Computed values

PBEsol run on Sn3SeTe2 in C2/m finished: mean atomic volume = 29 Å3/atom
r2SCAN run on Ca4AsSbO in No. 107, -0.8% biaxial strain in the (100) plane finished: mean atomic volume = 24 Å3/atom
PBEsol run on B3 BeS, -1% biaxial strain in the (110) plane finished: mean atomic volume = 14 Å3/atom
PET-MAD-S 1.6 (machine-learned potential) run on omega-phase Ti, -1.2% uniaxial strain along [1-100] finished: mean atomic volume = 17 Å3/atom [measured: unstrained Ti (P63/mmc): volume 17.64 Å³/atom (diffraction)]
r2SCAN run on SnGe3STe3 in No. 6 finished: mean atomic volume = 28 Å3/atom
PBEsol run on silver lithium lanthanum phosphide (AgLi2LaP2) in No. 164, -3% uniaxial strain along [0001] finished: mean atomic volume = 17 Å3/atom
MACE-MPA-0 (machine-learned potential) run on W4GeSi7 in P4mm finished: mean atomic volume = 14 Å3/atom
PBEsol run on rock-salt PbSe in Fm-3m finished: mean atomic volume = 28 Å3/atom [measured: volume 28.45 Å³/atom (120 K, diffraction)]
LDA run on ZnCu2I3Cl in No. 8 finished: mean atomic volume = 27 Å3/atom
r2SCAN run on sodium sulfide (Na2S) in No. 136 finished: mean atomic volume = 27 Å3/atom [measured: Na2S (Fm-3m): volume 23.39 Å³/atom (diffraction)]
LDA run on lanthanum copper silicide (LaCuSi) in No. 187 finished: mean atomic volume = 20 Å3/atom [measured: LaCuSi (P63/mmc): volume 21.41 Å³/atom (diffraction)]
HSE06 run on W2MoPd in P4/mmm finished: mean atomic volume = 15 Å3/atom